DFT results

cubic FeO₃Sr, biaxially strained by -3% in the (110) plane
functional: r²SCAN
magnetic moment per atom: 0.7 μB per atom
experiment: unstrained FeO3Sr (Pm-3m): saturation moment per atom = 0.7 μB (in a saturating field, 4 K, pulsed-field magnetization along [111])

SnGeMo2O8 in Imm2
functional: PBEsol
remark: not the ground state
magnetic moment per atom: 0.3 μB per atom

Fe9ZnCd2 in Cmmm
functional: rev-vdW-DF2
remark: doubtful
magnetic moment per atom: 0.8 μB per atom

MoS₄Te in P2/m, monoclinic
functional: PBEsol+SOC
magnetic moment per atom: 0.3 μB per atom

Al₂Mn in P4/mmm, tetragonal
functional: PBEsol
magnetic moment per atom: 0.4 μB per atom

CrRu₄Ta₃ in Im3̄m, cubic
functional: PBEsol+SOC
magnetic moment per atom: 0.5 μB per atom

AgMnO₂ in C2/m, monoclinic
functional: PBEsol
remark: not the ground state
magnetic moment per atom: 1.0 μB per atom

La₃MoO₆ in R3̄, rhombohedral
functional: HSE06
remark: not the ground state
magnetic moment per atom: 0.3 μB per atom

AgFeO₂ in I4̄2d, tetragonal
functional: AM05
magnetic moment per atom: 0.0 μB per atom

CrPtRh₂ in C2/m, monoclinic
functional: BLYP
magnetic moment per atom: 0.4 μB per atom

WCoIrRh in I-4m2
functional: LDA
magnetic moment per atom: 0.4 μB per atom

CGdSn in P4/nmm, tetragonal
functional: optB86b-vdW+U
magnetic moment per atom: 2.3 μB per atom